Computed values

Task: estimate the PBEsol result for HfMn2Cu3 [P4/mmm].
Answer: mass density 9.772 g/cc, average distance from each atom to its closest neighbor 2.561 Å, lattice parameter along the a axis 3.026 Å, length of lattice vector c 8.889 Å and mean distance between the Cu site and its first-shell neighbors 2.739 Å

Q: What does r2SCAN+rVV10 give for Tl2Bi2Se5 [P-3m1]?
A: The mass density is 8.040 g/cc, the average distance from each atom to its closest neighbor is 2.933 Å, the lattice parameter along the a axis is 4.213 Å, the length of lattice vector c is 16.42 Å and the mean distance between the thallium site and the 6 closest atoms is 2.992 Å.

Task: estimate the r2SCAN result for Ti3Zn [I4/mmm].
Answer: mass density 5.392 g/cc, average distance from each atom to its closest neighbor 2.777 Å, lattice parameter along the a axis 3.927 Å, length of lattice vector c 8.348 Å and mean distance between the zinc site and the 12 closest atoms 2.836 Å

Task: estimate the r2SCAN result for ordered Sc0.5In0.5N [Cm].
Answer: mass density 6.444 g/cc, average distance from each atom to its closest neighbor 2.263 Å, lattice parameter along the a axis 14.17 Å, cell length b 3.250 Å, length of lattice vector c 6.477 Å and conventional-cell β 103.2 degrees

Task: estimate the HSE06 result for Ba5Sb2OSe [P4/mmm].
Answer: mass density 5.098 g/cc, average distance from each atom to its closest neighbor 3.121 Å, lattice parameter along the a axis 5.168 Å, length of lattice vector c 12.50 Å and mean distance between the antimony site and the 9 closest atoms 3.674 Å

Task: estimate the r2SCAN result for SrCoPdO6 [P312].
Answer: mass density 4.933 g/cc, average distance from each atom to its closest neighbor 1.921 Å, lattice parameter along the a axis 5.024 Å, length of lattice vector c 5.374 Å and mean distance between the cobalt site and the 6 closest atoms 1.832 Å

Task: estimate the r2SCAN result for Cs2RbKCd4Sb4 [C2/m] (P = 6 GPa) (remark: doubtful: the cell's symmetry or starting geometry may have kept it from a lower structure).
Answer: mass density 6.241 g/cc, average distance from each atom to its closest neighbor 3.066 Å, shortest bond length from Cs to its first coordination sphere 3.687 Å, longest Cs bond length in the first coordination shell 3.907 Å and dilatation ΔV/V -23.46 %

Task: estimate the PBEsol result for CsCl-type CoFe (+1.5% (110) biaxial strain).
Answer: mass density 8.530 g/cc, average distance from each atom to its closest neighbor 2.419 Å, shortest bond length from Co to its first coordination sphere 2.419 Å, longest Co bond length in the first coordination shell 2.460 Å and strain along the (110) plane normal -1.097 %
In the lab, unstrained CoFe (wairauite, Pm-3m) shows a density of 8.23 g/cm³ (calculated from X-ray cell).

Q: What does r2SCAN give for Pt2Mg3 [P-3m1]?
A: The mass density is 8.382 g/cc, the average distance from each atom to its closest neighbor is 2.677 Å, the lattice parameter along the a axis is 4.442 Å, the length of lattice vector c is 5.369 Å and the mean distance between the Mg site and its first-shell neighbors is 2.885 Å.

Task: estimate the r2SCAN result for CdZnGeO4 [P2/m].
Answer: mass density 6.948 g/cc, average distance from each atom to its closest neighbor 1.970 Å, lattice parameter along the a axis 5.265 Å, cell length b 2.947 Å, length of lattice vector c 9.689 Å and conventional-cell β 91.58 degrees

Q: What does r2SCAN give for Ru2In3Pb [Pmmm]?
A: The mass density is 9.640 g/cc and the average distance from each atom to its closest neighbor is 2.762 Å.

Task: estimate the PBEsol result for PdFe4Co4Ni [P4mm].
Answer: mass density 9.163 g/cc, average distance from each atom to its closest neighbor 2.417 Å, lattice parameter along the a axis 2.810 Å, length of lattice vector c 14.33 Å and mean distance between the palladium site and the 12 closest atoms 2.673 Å

Q: What does r2SCAN give for wurtz-stannite Ag2HgGeS4 [Pmn2_1]?
A: The mass density is 5.541 g/cc, the average distance from each atom to its closest neighbor is 2.341 Å, the lattice parameter along the a axis is 7.814 Å, the cell length b is 7.084 Å, the length of lattice vector c is 6.683 Å and the mean distance between the sulfur site and the 4 closest atoms is 2.478 Å.
In experiments on it, a = 8.025, b = 6.868, c = 6.596 Å (on the paper's own axes). In experiments on Ag2HgGeS4 (orthorhombic), the density is 5.629 g/cm³ (X-ray density).

Q: What does r2SCAN+D3(BJ) give for ZrTe5 [Cmcm]?
A: The mass density is 5.976 g/cc, the average distance from each atom to its closest neighbor is 2.885 Å, the lattice parameter along the a axis is 4.013 Å, the cell length b is 14.75 Å, the length of lattice vector c is 13.69 Å and the mean distance between the Te site and its first-shell neighbors is 3.030 Å.
In the lab, it shows a density of 6.102 g/cm³ (X-ray lattice constants) and a = 3.98, b = 14.5, c = 13.72 Å (orthorhombic Cmcm, earlier experimental structure determination, on the paper's own axes).

Q: What does r2SCAN give for CaLaY2Te4 [Cmmm]?
A: The mass density is 5.796 g/cc and the average distance from each atom to its closest neighbor is 3.113 Å.

Task: estimate the r2SCAN result for CoPtAs [P4/nmm].
Answer: mass density 13.22 g/cc, average distance from each atom to its closest neighbor 2.346 Å, lattice parameter along the a axis 3.722 Å, length of lattice vector c 5.963 Å and mean distance between the platinum site and the 9 closest atoms 2.764 Å